Computed values

When LuZrAu$_4$ in #12 is calculated with DFT-r2SCAN (remark: doubtful: it includes the strain energy of another functional's geometry), the formation energy per atom is -0.8 eV/atom.
When high quartz (silicon(IV) oxide) is calculated with LAK (remark: doubtful: it includes the strain energy of another functional's geometry), the formation energy per atom is -3.1 eV/atom. When SiO2 (alpha quartz, P3121) is measured, the formation enthalpy is -910.94 kJ/mol.
We ran DFT-r2SCAN on zinc-blende cadmium monosulfide (remark: doubtful: it includes the strain energy of another functional's geometry) and found that its formation energy per atom is -0.8 eV/atom. Measurements on CdS (F-43m) find a formation enthalpy of -148 kJ/mol (give or take 0.022, at 298 K, by oxide melt solution calorimetry).
When ZnHg$_3$S$_4$ in #215 is calculated with PBE+D3, the formation energy per atom is -0.4 eV/atom.
We ran optB86b-vdW on a 2D sheet of BiSbSe$_2$Te (remark: doubtful: it includes the strain energy of another functional's geometry) and found that its formation energy per atom is -0.2 eV/atom.
We ran SevenNet-l3i5 (machine-learned potential) on HgZnSeTe in #156 and found that its formation energy per atom is -0.4 eV/atom.
We ran PET-OMAD-S (machine-learned potential) on Al$_7$AsSb$_6$ in #160 and found that its formation energy per atom is -0.1 eV/atom.
When VNbO$_4$ in #31 is calculated with DFT (LDA), the formation energy per atom is -2.9 eV/atom.
We ran r2SCAN+D3(BJ) on 3R-gallium monoselenide (remark: doubtful: it includes the strain energy of another functional's geometry) and found that its formation energy per atom is -0.7 eV/atom. Measurements on GaSe (phase not stated) find a formation enthalpy of -146.4 kJ/mol, or -0.7587 eV/atom (298 K).
We ran DFT-PBEsol on TaWMoP$_3$ in #38 and found that its formation energy per atom is -0.8 eV/atom.
We ran SevenNet-0+D3(BJ) (machine-learned potential) on Ga$_3$AlAs$_2$Sb$_2$ in #156 and found that its formation energy per atom is -0.2 eV/atom.
We ran DFT-PBE on NiSnAs$_2$ in #160 and found that its formation energy per atom is 0.0 eV/atom.
When GaAl$_4$P$_5$ in #44 is calculated with DFT (LDA) (remark: doubtful: it includes the strain energy of another functional's geometry), the formation energy per atom is -0.6 eV/atom.
When TaW$_2$N$_3$ in #187 is calculated with DFT-PBE (remark: doubtful: it includes the strain energy of another functional's geometry), the formation energy per atom is -0.4 eV/atom.
We ran r2SCAN+rVV10 on Ge$_3$Si in #12 (remark: doubtful: it includes the strain energy of another functional's geometry) and found that its formation energy per atom is 0.0 eV/atom.
When Fe$_3$Co$_2$Ni$_3$ in #6 is calculated with LAK (remark: doubtful: it includes the strain energy of another functional's geometry), the formation energy per atom is 0.1 eV/atom.
We ran SCAN on CsRb3H4 in Pm-3m (remark: doubtful: it includes the strain energy of another functional's geometry) and found that its formation energy per atom is -0.3 eV/atom.
When HgZnTe$_2$ in #160 is calculated with DFT-PBE, the formation energy per atom is -0.3 eV/atom.
We ran revPBE on Ba$_2$ZrTiO$_6$ in #123 and found that its formation energy per atom is -3.2 eV/atom.
When GaS in R-3m is calculated with DFT (LDA) (remark: doubtful: it includes the strain energy of another functional's geometry), the formation energy per atom is -0.8 eV/atom. Measurements on GaS (P63/mmc) find a formation enthalpy of -50 kcal/mol (298 K).
When spinel ZnIn2O4 in Fd-3m is calculated with DFT (LDA) (remark: doubtful: it includes the strain energy of another functional's geometry), the formation energy per atom is -1.8 eV/atom.
When ScIn2Cu3O6 in C2/m is calculated with DFT-r2SCAN, the formation energy per atom is -1.7 eV/atom.
We ran DFT-PBEsol on Ti$_2$NbN$_3$ in #12 (remark: doubtful: it includes the strain energy of another functional's geometry) and found that its formation energy per atom is -1.7 eV/atom.
When cubic YSn$_3$ is calculated with DFT (LDA), the formation energy per atom is -0.5 eV/atom. Experiment gives it a formation enthalpy of -209.2 kJ/mol (calorimetry).
We ran PET-MAD-S 1.6 (machine-learned potential) on Sn$_2$Si$_3$C$_2$Ge$_3$ in #160 and found that its formation energy per atom is 0.5 eV/atom.
We ran SevenNet-0 (machine-learned potential) on SrNbO3 in P4/mbm and found that its formation energy per atom is -2.8 eV/atom.
We ran DFT-PBEsol on Si2N2O in Cmc21 and found that its formation energy per atom is -1.7 eV/atom. As measured, it has a formation enthalpy of -888 kJ/mol (powder, 298.15 K, Knudsen-cell mass spectrometry).
When Ga$_4$As$_3$Sb in #25 is calculated with rSCAN (remark: doubtful: it includes the strain energy of another functional's geometry), the formation energy per atom is -0.4 eV/atom.
When Hf$_2$TiSe$_6$ in #148 is calculated with optB86b-vdW (remark: doubtful: it includes the strain energy of another functional's geometry), the formation energy per atom is -1.3 eV/atom.
When CdMgAl4O8 in F-43m is calculated with SevenNet-0 (machine-learned potential), the formation energy per atom is -2.7 eV/atom.
We ran DFT-PBEsol on In$_2$GaAsSb$_2$ in #44 and found that its formation energy per atom is 0.0 eV/atom.
We ran DFT-PBEsol on Cd2Hg6SeSTe6 in R3m and found that its formation energy per atom is -0.2 eV/atom.